Simulation summary

BiSb3Te6 [Pm] / r2SCAN+D3(BJ) / mean atomic volume: 33.4 Å^3/atom
MgGeN2 [P63/mmc] / OFR2 / mean atomic volume: 13.7 Å^3/atom
Ag2HgSnSe2S2 [C2] / DFT (PBEsol) / mean atomic volume: 25.5 Å^3/atom
Au6LiAg [Cmmm], -1.5% uniaxial strain along [010] / DFT (r2SCAN) / mean atomic volume: 17.0 Å^3/atom
Mg6GeO8 [Fm-3m], at 12 GPa / rigid-ion Morse (force field) / mean atomic volume: 9.5 Å^3/atom
Ti2IrGe5 [C222] / PET-OMat-S (machine-learned potential) / mean atomic volume: 15.9 Å^3/atom
BaSrPdAg [Amm2], -2% biaxial strain in the (001) plane / PET-OMat-S (machine-learned potential) / mean atomic volume: 31.4 Å^3/atom
Sr4ZnIn [P4/mmm], -1.2% uniaxial strain along [001] / SevenNet-0 (machine-learned potential) / mean atomic volume: 39.7 Å^3/atom
double perovskite Ba2LuBiO6 / DFT (r2SCAN) / mean atomic volume: 15.5 Å^3/atom
InAlGa2Sb4 [I-4] / PET-OMAD-S+D3(BJ) (machine-learned potential) / mean atomic volume: 29.0 Å^3/atom
W3Co [Pm-3n] / r2SCAN+rVV10 / mean atomic volume: 14.6 Å^3/atom
CuAg2In [I4/mmm] / MACE-MPA-0 (machine-learned potential) / mean atomic volume: 17.5 Å^3/atom
ordered Cd0.4Mg0.4Zn0.2Se [R3m] / PET-MAD-S 1.6 (machine-learned potential) / mean atomic volume: 26.6 Å^3/atom
chalcopyrite AgTlSe2 [I-42d], -1.5% biaxial strain in the (100) plane / DFT (PBEsol) / mean atomic volume: 28.2 Å^3/atom [experiment: unstrained AgTlSe2 (P-31m): volume 28.01 Å³/atom (diffraction)]
ordered TaSi0.5Ge0.5 [P2/m] / PET-OMAD-S (machine-learned potential) / mean atomic volume: 16.0 Å^3/atom
PtTe [Cmcm] / PET-OMAD-S (machine-learned potential) / mean atomic volume: 21.7 Å^3/atom [experiment: PtTe (P63/mmc): volume 19.93 Å³/atom (diffraction)]
In2NSb [P3m1] / hybrid DFT (HSE06) / mean atomic volume: 22.7 Å^3/atom
In3TePS [P3m1] / DFT (r2SCAN) / mean atomic volume: 24.0 Å^3/atom
Ga2CS [P-4m2] / DFT (PBEsol) (remark: doubtful: two programs disagree under PBEsol) / mean atomic volume: 15.6 Å^3/atom
HfTiN2O [I4mm], -1.6% biaxial strain in the (110) plane / PET-OMAD-S (machine-learned potential) / mean atomic volume: 15.1 Å^3/atom
TaNbMo8 [P-1] / PET-MAD-S 1.6 (machine-learned potential) / mean atomic volume: 16.2 Å^3/atom
BaSrO4 [Cmmm] / r2SCAN+D4 / mean atomic volume: 15.2 Å^3/atom
Ti4RhIn [P4/mmm] / MACE-MPA-0 (machine-learned potential) / mean atomic volume: 17.1 Å^3/atom
Ga2NAs [P3m1], +1.5% biaxial strain in the (11-20) plane / DFT (LDA) / mean atomic volume: 16.7 Å^3/atom